Q: What does isotropic Eliashberg theory in PBEsol give for LiTi3P4 [R-3m]?
A: The superconducting critical temperature Tc from the isotropic Eliashberg equations is 2.0 K.

Task: estimate the isotropic Eliashberg theory in PBEsol result for Pd2AuH2 [I4/mmm].
Answer: superconducting critical temperature Tc from the isotropic Eliashberg equations 11.8 K

Task: estimate the isotropic Eliashberg theory in PBEsol result for Lu2RuIn [P4/mmm].
Answer: superconducting critical temperature Tc from the isotropic Eliashberg equations 0.0 K

Task: estimate the isotropic Eliashberg theory in PBEsol result for Ti3Ta2Mo2Zn [P4/mmm].
Answer: superconducting critical temperature Tc from the isotropic Eliashberg equations 9.5 K

Q: What does isotropic Eliashberg theory in PBEsol give for La2TeI2 [R-3m]?
A: The superconducting critical temperature Tc from the isotropic Eliashberg equations is 0.1 K.

Task: estimate the isotropic Eliashberg theory in PBEsol result for Th2SnPo [R3m].
Answer: superconducting critical temperature Tc from the isotropic Eliashberg equations 0.0 K

Task: estimate the isotropic Eliashberg theory in PBEsol result for Sr2RhPtH6 [Fm-3m].
Answer: superconducting critical temperature Tc from the isotropic Eliashberg equations 0.0 K

Q: What does isotropic Eliashberg theory in PBEsol give for YCuSi [P63/mmc]?
A: The superconducting critical temperature Tc from the isotropic Eliashberg equations is 0.0 K.

Q: What does isotropic Eliashberg theory in PBEsol give for SrBeGe [P63/mmc]?
A: The superconducting critical temperature Tc from the isotropic Eliashberg equations is 0.0 K.

Q: What does isotropic Eliashberg theory in PBEsol give for KPtTl [Pnma]?
A: The superconducting critical temperature Tc from the isotropic Eliashberg equations is 0.0 K.

Q: What does isotropic Eliashberg theory in PBEsol give for ZrBH [R-3m]?
A: The superconducting critical temperature Tc from the isotropic Eliashberg equations is 0.0 K.

Q: What does isotropic Eliashberg theory in PBEsol give for cubic tin monophosphide?
A: The superconducting critical temperature Tc from the isotropic Eliashberg equations is 0.9 K.
Measurements on it find a superconducting temperature of 2.8 K.

Task: estimate the isotropic Eliashberg theory in PBEsol result for PdGaSb [F-43m].
Answer: superconducting critical temperature Tc from the isotropic Eliashberg equations 1.0 K

Task: estimate the isotropic Eliashberg theory in PBEsol result for PaAs [Fm-3m].
Answer: superconducting critical temperature Tc from the isotropic Eliashberg equations 0.0 K

Q: What does isotropic Eliashberg theory in PBEsol give for Na3Mg [Pm-3m]?
A: The superconducting critical temperature Tc from the isotropic Eliashberg equations is 0.0 K.

Task: estimate the isotropic Eliashberg theory in PBEsol result for MoSi2-type Zr2Pd [I4/mmm].
Answer: superconducting critical temperature Tc from the isotropic Eliashberg equations 0.3 K

Q: What does isotropic Eliashberg theory in PBEsol give for AgAu4 [I4/m]?
A: The superconducting critical temperature Tc from the isotropic Eliashberg equations is 0.0 K.

Task: estimate the isotropic Eliashberg theory in PBEsol result for SrAu2 [Imma].
Answer: superconducting critical temperature Tc from the isotropic Eliashberg equations 0.0 K

Task: estimate the isotropic Eliashberg theory in PBEsol result for Hf2Hg [I4/mmm].
Answer: superconducting critical temperature Tc from the isotropic Eliashberg equations 3.7 K

Task: estimate the isotropic Eliashberg theory in PBEsol result for TiWC2 [R-3m].
Answer: superconducting critical temperature Tc from the isotropic Eliashberg equations 8.2 K

Task: estimate the isotropic Eliashberg theory in PBEsol result for CaLa3Sb2 [I4mm].
Answer: superconducting critical temperature Tc from the isotropic Eliashberg equations 1.8 K

Q: What does isotropic Eliashberg theory in PBEsol give for MgCdGa [F-43m]?
A: The superconducting critical temperature Tc from the isotropic Eliashberg equations is 0.0 K.

Q: What does isotropic Eliashberg theory in r²SCAN give for TbSc4S5 [P63/mmc]?
A: The superconducting critical temperature Tc from the isotropic Eliashberg equations is 0.4 K.

Q: What does isotropic Eliashberg theory in PBEsol give for SrPtP [P63/mmc]?
A: The superconducting critical temperature Tc from the isotropic Eliashberg equations is 2.8 K.